{"compound": "silver barium nitride AgBa₃N", "space_group": "P6₃/mmc", "method": "DFT (LDA)", "theoretical band gap [eV]": 0.0}
{"compound": "ferroelectric LiNbO3", "space_group": "R3c", "system": "(11-20) surface, 10.3 Å film", "expt.": "bulk LiNbO3 (R3c): band gap 4.09 eV (UV absorption edge)", "method": "DFT (PBEsol)", "theoretical band gap [eV]": 3.1}
{"compound": "rock-salt vanadium carbide", "space_group": "Fm-3m", "system": "(0 0 1)-oriented surface, thickness t = 10.3 Å", "expt.": "bulk VC (NaCl type, Fm-3m): band gap 0 eV (a metal, no gap)", "method": "revPBE", "theoretical band gap [eV]": 0.0}
{"compound": "MgO (magnesium oxide)", "system": "(001) film, ≈8 Å thick, Mg → Ni substitution at the outermost Mg sites", "method": "WC", "theoretical band gap [eV]": 0.0}
{"compound": "gamma-gallium selenide", "system": "sheet, 3-layer-thick film", "expt.": "GaSe (R3m): band gap 3.5 eV (film, doped, 1 layer, 77 K, Scanning tunnelling spectroscopy)", "method": "HSE06+D4", "theoretical band gap [eV]": 2.1}
{"compound": "BiSbSTe₂", "space_group": "R3m", "system": "sheet, 1L", "method": "LDA+SOC", "theoretical band gap [eV]": 0.3}
{"compound": "3R-molybdenum disulfide", "system": "sheet, 5-layer-thick film", "method": "PBE+D3(BJ)", "theoretical band gap [eV]": 0.8}
{"compound": "Ga₂In₄AsP₂Sb₃", "space_group": "P1", "method": "WC", "theoretical band gap [eV]": 0.0}
{"compound": "platinum silicide Pt₂Si₃", "space_group": "P6₃/mmc", "system": "(0001)-oriented surface, thickness t = 12.0 Å", "method": "DFT (PBE)", "theoretical band gap [eV]": 0.0}
{"compound": "InSbSTe2", "space_group": "R3m", "method": "r2SCAN+D3(BJ)", "remark": "doubtful: the gap is so narrow that the bands may be crossed or inverted", "theoretical band gap [eV]": 0.1}
{"compound": "ordered Zr₀.₅Ti₀.₅O₂", "space_group": "C2/m", "system": "(1 0 0)-oriented surface, thickness t = 15.4 Å", "expt.": "bulk Zr0.5Ti0.5O2 (alloy, Pbcn): band gap 3.65 eV (diffuse reflectance at room temperature)", "method": "DFT (PBE)", "theoretical band gap [eV]": 1.9}
{"compound": "beta-germanium nitride", "system": "(0001)-oriented surface, thickness t = 7.8 Å", "method": "HSE06@PBE", "theoretical band gap [eV]": 1.8}
{"compound": "aluminum indium gallium oxide AlInGa₂O₆", "space_group": "R3", "method": "HSE06@PBE", "theoretical band gap [eV]": 4.0}
{"compound": "B1 lead selenide", "expt.": "band gap 0.27 eV (cubic, 300 K)", "method": "hybrid DFT (HSE06)", "theoretical band gap [eV]": 0.8}
{"compound": "SrB₆ (strontium hexaboride)", "space_group": "Pm-3m", "system": "(1 1 0)-oriented surface, thickness t = 11.8 Å", "expt.": "bulk SrB6 (cubic hexaboride, Pm-3m): band gap 1.15 eV (single crystal, ARPES)", "method": "hybrid DFT (HSE06)", "theoretical band gap [eV]": 0.0}
{"compound": "tin zinc oxide Sn₅ZnO₆", "space_group": "Pm", "method": "HSE06@PBE", "theoretical band gap [eV]": 1.1}